Computed values

When orthorhombic beryllium zinc fluoride Be2ZnF6 (C222, no. 21) (+0.8% equibiaxial strain in (001)) is calculated with GGA-PBEsol, the volume is 15 Å^3/atom. When orthorhombic Pb2AsTaO6 (Amm2, no. 38) is calculated with GGA-PBE, the computed min. direct gap is 1.492 eV. We ran GGA-PBEsol on trigonal Sn2SbI (P3m1, no. 156) (remark: without LO-TO splitting) and found that its highest phonon wavenumber at q = 0 (without LO–TO splitting) is 137 cm-1. We ran PET-OMAD-S (machine-learned potential) on Cs2SnBrI5 (I4mm) and found that its volume is 42 Å^3/atom. We ran EAM (force field) on NiCuAl3 (P3m1) (at 10 GPa) and found that its volume is 14 Å^3/atom. When AlN (F-43m) is measured, the highest zone-centre phonon is 646 cm⁻¹ (film, infrared spectroscopic ellipsometry). We ran GGA-PBEsol on the aluminum nitride AlN (-0.8% equibiaxial strain in (10-10)) (remark: without LO-TO splitting) and found that its highest phonon wavenumber at q = 0 (without LO–TO splitting) is 722 cm-1. When In3GaAs4 (P-43m) (on the lattice of In3GaSb4) is calculated with GGA-PBE (remark: doubtful), the lowest q = 0 optical phonon frequency ν_opt (minus sign if imaginary) is 51.25 cm-1. When trigonal ZnCdHg2S2Te2 (P3m1, no. 156) (+2% equibiaxial strain in (0001)) is calculated with PET-OMat-S (machine-learned potential), the volume is 31 Å^3/atom. We ran WC on AuMnP (P-62m) (remark: doubtful: it includes the strain energy of another functional's geometry) and found that its heat of formation is 0.1 eV atom⁻¹. Experimentally, unstrained BN (graphite-like, P63/mmc) has a density of 2.25 g/cm³ (crystal specific gravity). Experimentally, unstrained BN (hexagonal, h-BN, P63/mmc) has a = 2.507 Å (297 K). We ran rev-vdW-DF2 on hexagonal BN (+1.5% equibiaxial strain in (0001)) and found that its length of lattice vector a is 2.548 angstrom, its c-axis length is 6.564 angstrom, its mass per unit volume is 2.234 g/cm3, its average nearest-neighbor distance ⟨dNN⟩ is 1.471 angstrom, its minimum first-shell coordination distance d_min of B is 1.471 angstrom and its largest B–ligand distance in the first coordination shell is 1.471 angstrom. We ran GGA-PBE on tetragonal Ti2Rh3Co3 intermetallic (P-4m2, no. 115) and found that its volume is 13 Å^3/atom. When Na2O (Fm-3m) is measured, the volume is 14.25 Å³/atom (diffraction). We ran PBE+U on cubic sodium oxide Na2O (Pn-3m, no. 224) and found that its volume is 21 Å^3/atom. Measurements on ZnS (P63mc) find a volume of 19.81 Å³/atom (diffraction). We ran PET-OMAD-S (machine-learned potential) on hexagonal ZnS and found that its volume is 19 Å^3/atom. We ran GGA-PBEsol on a free-standing 2D crystal of VSeTe (strained -1% along both in-plane axes) and found that its VBM depth below vacuum is 5.2 eV. We ran SevenNet-l3i5+D3(BJ) (machine-learned potential) on trigonal scandium lutetium oxide ScLuO3 (P3m1, no. 156) (+2.4% (0001) biaxial strain, out-of-plane dimension fixed) and found that its strain-induced change in total energy is 17.61 meV/atom and its mean in-plane stress σ∥ (positive = tensile) is 9.463 GPa. We ran rev-vdW-DF2 on GeSi2C3 (P3m1) and found that its length of lattice vector a is 2.841 angstrom, its c-axis length is 10.07 angstrom, its mass per unit volume is 3.890 g/cm3 and its average nearest-neighbor distance ⟨dNN⟩ is 1.829 angstrom. We ran r2SCAN+D3(BJ) on trigonal InAlNSb (P3m1, no. 156) (remark: doubtful: it includes the strain energy of another functional's geometry) and found that its heat of formation is -0.1 eV atom⁻¹. When tetragonal barium strontium titanium oxide BaSrTi2O6 (P4mm, no. 99) (-2% equibiaxial strain in (110)) is calculated with GGA-PBEsol, the strain-induced change in total energy is 10.04 meV/atom and the mean in-plane stress σ∥ (positive = tensile) is -6.640 GPa. When AuIn3 (P63/mmc) is calculated with RPBE+D3 (remark: doubtful: it includes the strain energy of another functional's geometry), the heat of formation is 0.0 eV atom⁻¹. We ran GGA-PBE on tetragonal scandium silver copper chloride Sc2AgCuCl8 (P-4, no. 81) (+1.5% equibiaxial strain in (110)) and found that its computed min. direct gap is 2.334 eV. When cubic cesium yttrium bromide Cs3YBr6 (Fm-3m, no. 225) is calculated with r²SCAN, the heat of formation is -2.2 eV atom⁻¹. We ran WC on tetragonal La2NiIn5Ga5 intermetallic (I-4m2, no. 119) and found that its density of states within about 0.4 eV of the Fermi energy is 0.381 states/eV per atom. We ran GGA-PBE on monoclinic scandium bismuth iron oxide Sc2BiFeO6 (Cm, no. 8) (+2% equibiaxial strain in (001)) and found that its total magnetic moment per atom is 0.5 μB per atom. Experimentally, HfO2 (P21/c) has a Debye temperature of 484 K (polycrystal, from elastic constants, from sonic-resonance elastic moduli). We ran r²SCAN on fluorite HfO2 and found that its polycrystalline longitudinal sound velocity is 6.380 km/s, its transverse elastic wave velocity in the polycrystal is 3.393 km/s and its Debye temperature from elastic wave velocities is 513.4 K.